{"formula": "zinc-blende HgSe", "xc": "WC", "VRH shear modulus G [GPa]": 13.87, "E_Hill [GPa]": 38.16, "C11 [GPa]": 60.75, "C12 [GPa]": 46.49, "C44 [GPa]": 21.60, "νH": 0.376, "expt.": "shear modulus 14.8 GPa (isotropic average of measured elastic constants), C11 62.2 GPa (zinc blende, 292 K, ultrasound), C12 51 GPa (single crystal), C44 22.7 GPa (zinc blende, 292 K, ultrasound), Poisson's ratio 0.361 (isotropic average of measured elastic constants)"}
{"formula": "Co2Ge3Hf3W", "sg": "Amm2, No. 38", "xc": "SevenNet-l3i5 (machine-learned potential)", "VRH shear modulus G [GPa]": 47.85, "E_Hill [GPa]": 131.2, "νH": 0.370, "polycrystalline P-wave velocity [km/s]": 4.364, "shear sound speed (polycrystalline) [km/s]": 1.980, "Debye temperature from elastic constants [K]": 264.0}
{"formula": "Al4CoPtRh2", "sg": "R-3m, No. 166", "xc": "MACE-MPA-0 (machine-learned potential)", "VRH shear modulus G [GPa]": 67.36, "E_Hill [GPa]": 181.2, "C11 [GPa]": 311.1, "C12 [GPa]": 148.9, "C13 [GPa]": 127.2, "C33 [GPa]": 325.2}
{"formula": "AuCoS2", "sg": "P2/c", "xc": "PET-OMat-S (machine-learned potential)", "VRH shear modulus G [GPa]": 41.75, "E_Hill [GPa]": 110.8, "νH": 0.327, "polycrystalline P-wave velocity [km/s]": 4.536, "shear sound speed (polycrystalline) [km/s]": 2.301, "Debye temperature from elastic constants [K]": 299.5}